DFT results

Task: estimate the DFT (PBE) result for CoNi<sub>3</sub>Cu<sub>2</sub>Sn<sub>2</sub> in Pm, #6.
Answer: net moment 0.08 μB per atom

Task: estimate the DFT (PBEsol) result for L12 FePt<sub>3</sub> (remark: not the ground state).
Answer: net moment 1.08 μB per atom
In experiments on Fe0.25Pt0.75 (alloy, Fm-3m), the saturation moment per atom is 0.94 μB (4.2 K, magnetization).

Task: estimate the PW91 result for crednerite CuMnO<sub>2</sub> (remark: not the ground state).
Answer: net moment 1.00 μB per atom

Q: What does DFT (PBE) give for Nb<sub>3</sub>Cr<sub>2</sub>Ga<sub>11</sub>Al<sub>2</sub> in Cmmm, #65?
A: The net moment is 0.00 μB per atom.

Q: What does DFT (PBE) give for CoPt in Pm-3m, #221?
A: The net moment is 1.16 μB per atom.
Experimentally, CoPt (tetragonal, P4/mmm) has a saturation moment per atom of 1.18 μB.

Task: estimate the DFT (r2SCAN) result for MgCd2CoO4 in Cm (-4.5% uniaxial strain along [001]).
Answer: net moment 0.00 μB per atom

Q: What does DFT (PBEsol) give for CsTiICl<sub>2</sub> in P4/mmm, #123 (under uniaxial strain of -2.25% in the [100] direction, other dimensions fixed)?
A: The net moment is 0.40 μB per atom.

Task: estimate the DFT (r2SCAN) result for AgCoSnO<sub>4</sub> in Imma, #74.
Answer: net moment 0.00 μB per atom

Q: What does AM05 give for Ti3Mn3InSb in Amm2 (+1.6% biaxial strain in the (001) plane) (remark: doubtful)?
A: The net moment is 0.59 μB per atom.

Task: estimate the PBE+U result for AgMnMo<sub>2</sub>O<sub>8</sub> in P2/c, #13.
Answer: net moment 0.33 μB per atom

Task: estimate the DFT (PBE) result for Fe<sub>2</sub>AlB<sub>2</sub> in Cmmm, #65.
Answer: net moment 0.54 μB per atom
When it is measured, the saturation moment per atom is 0.5 μB (orthorhombic AlFe2B2 type, powder, SQUID magnetometry).

Task: estimate the DFT (PBEsol) result for TiTa<sub>3</sub>Co<sub>8</sub> in P-4m2, #115 (remark: doubtful).
Answer: net moment 0.21 μB per atom